When MgSc2Pd3 (P4/mmm) is calculated with PBEsol, the bulk modulus B is 114 GPa.
When Te4Sb3AsCl4 (Cm) is calculated with DD-RSH-CAM, the calculated lowest direct bandgap is 1.214 eV.
When TiRuSi (I4mm) is calculated with r²SCAN, the crystal density is 7.101 g/cm3, the nearest-neighbor distance averaged over all atoms is 2.541 angstrom, the cell parameter a is 2.963 angstrom, the c is 9.434 angstrom and the Ti-site bond length averaged over the 14 nearest neighbours is 2.819 angstrom.
We ran PBEsol+DMFT on NbCo2Zn (Fm-3m) (+2.4% biaxial strain in the (001) plane, other dimensions held) and found that its maximum PM-phase persistent d-shell moment is 0.431 μB, its instantaneous d-shell moment (maximum over sites) is 1.741 μB and its quasiparticle mass renormalization is 1.789.
We ran rVV10 on vanadium disulfide (VS2) (R-3m) (in the TaS2 lattice) and found that its density of states N(E) averaged over approximately E_F ± 0.2 eV is 0.460 states/eV per atom, its average Fermi velocity is 1.225 10⁵ m/s, its spin polarisation in the vicinity of the Fermi level is 79.47 % and its max. atomic spin moment m_s is 1.049 μB.
When tetragonal BaO2 (I4/mmm) (+0.75% uniaxial strain along [110]) is calculated with r²SCAN (remark: without LO-TO splitting), the top zone-centre optical mode is 911 1/cm. Measurements on unstrained BaO2 (I4/mmm) find a highest zone-centre phonon of 843 cm⁻¹ (powder, Raman).
When Zr4TiNb3Ge4 (I-42m) is calculated with vdW-DF2, the calculated VBM–CBM gap is 0.00 eV.
We ran HSE06 on Ta4Zr2C3 (P31m) and found that its formation energy from the elements is -0.71 eV atom⁻¹.
When tantalum pentoxide (Ta2O5) (Cmmm) (+2.4% equibiaxial strain in (010), other strain components zero) is calculated with r²SCAN (remark: without LO-TO splitting), the top zone-centre optical mode is 815 1/cm.
We ran HSE06 on Mg2In2I3BrCl2 (Fmmm) and found that its calculated VBM–CBM gap is 2.92 eV.
We ran rVV10 on MoO3-II (P21/m) (+1.5% uniaxial strain along [001]) and found that its volume per atom is 13.1 A^3/atom. When unstrained MoO3 (Pnma) is measured, the volume is 12.69 Å³/atom (diffraction).
We ran HSE06 on Hf4PdAg (Cmmm) and found that its lowest q = 0 optical phonon frequency ν_opt (minus sign if imaginary) is 29.63 1/cm.